Calculated properties

| Compound | Symmetry | Functional | Result | experimental value |
|---|---|---|---|---|
| PbLa2S4 | I-42d | hybrid DFT (HSE06) | computed Eg (direct) 3.08 eV | - |
| monazite-type yttrium orthophosphate | - | hybrid DFT (HSE06) | computed Eg (direct) 7.63 eV | YPO4 (I41/amd): optical gap = 8.55 eV (powder, 7 K, exciton peak in VUV luminescence excitation spectrum) |
| Pb2Pa2O7 | Fd-3m | hybrid DFT (HSE06) | computed Eg (direct) 2.75 eV | - |
| Zn2InAl3Se8 | P1 | hybrid DFT (HSE06) | computed Eg (direct) 2.86 eV; computed band gap including spin-orbit coupling 2.75 eV | - |
| Ag15HgMoO4(AsO4)(SO4)2Te4 | P1 | DFT (r2SCAN) | computed Eg (direct) 0.79 eV | - |
| Zn3WO6 | C2/c | hybrid DFT (HSE06) | computed Eg (direct) 4.24 eV; computed band gap including spin-orbit coupling 4.03 eV | - |
| lithium bismuthate | R-3 | hybrid DFT (HSE06) | computed Eg (direct) 3.09 eV; computed band gap including spin-orbit coupling 2.92 eV; D_calc 7.01 g/cm^3; energy above the convex hull of competing phases 62 meV/atom | LiBiO3 (Pccn): band gap = 1.63 eV, optical gap = 1.8 eV (diffuse reflectance) |
| CdZnS2 | I-42d | hybrid DFT (HSE06) | computed Eg (direct) 2.64 eV; computed band gap including spin-orbit coupling 2.63 eV | - |
| InGeO3 | P-31m | hybrid DFT (HSE06) | computed Eg (direct) 3.01 eV; computed band gap including spin-orbit coupling 2.72 eV | - |
| Cd6ZnSb2Te4 | C2 | r2SCAN+rVV10 | computed Eg (direct) 0.73 eV | - |
| CsMgBeAl7V2O18 | R3m | DFT (r2SCAN) | computed Eg (direct) 3.30 eV | - |
| 3R-copper(I) aluminate | - | hybrid DFT (HSE06) | computed Eg (direct) 3.98 eV | - |